Within MACE-MPA-0 (machine-learned potential), Ta6MnCoC8 in C2/m is found to have a bulk modulus of 344 GPa.
SnGeSi2O8 in P3m1 was studied in MACE-MPA-0 (machine-learned potential), where its volume per atom equals 21.0 A^3/atom.
the tungsten carbide W₆C₅ in C2/m, monoclinic was studied in GGA-PBE, where its density of electronic states g(E) within roughly 0.4 eV on either side of the Fermi level equals 0.350 states/eV per atom.
P-AuBr was studied in HSE06@PBE, where its calculated band gap equals 2.41 eV.
Within PBE+D3(BJ), the tin magnesium oxide Sn₃MgO₄ in Amm2, orthorhombic is found to have a volume per atom of 17.3 A^3/atom.
the zirconium ruthenium nitride ZrRuN₂ in R3̄m, rhombohedral was studied in LDA (VWN), where its calculated band gap equals 0.32 eV.
BaMgTi2O6 in Pmm2 was studied in GGA-PBE, where its static dielectric constant ε0 equals 16.1.
Cu2SnBi in P-6m2 was studied in GGA-PBEsol (remark: without LO-TO splitting), where its highest optical phonon frequency at Γ equals 210 1/cm.
Within r2SCAN meta-GGA, Ba2CaMoO6 in Fm-3m is found to have a volume per atom of 14.9 A^3/atom. In the lab, it shows a volume of 14.71 Å³/atom (diffraction).
the niobium nickel boride Nb₇Ni₆B₈ in P6/m, hexagonal was studied in GGA-PBE, where its volume per atom equals 11.0 A^3/atom.
Ge₂Si₃ in C2/m, monoclinic was studied in DFT-LDA (remark: doubtful: it includes the strain energy of another functional's geometry), where its formation energy per atom equals 0.01 eV per atom.
Within EAM (force field), the Fe-Pt-Ni compound FePtNi₂ in Pmm2, orthorhombic (-4.5% (001) biaxial strain) is found to have a volume per atom of 11.4 A^3/atom.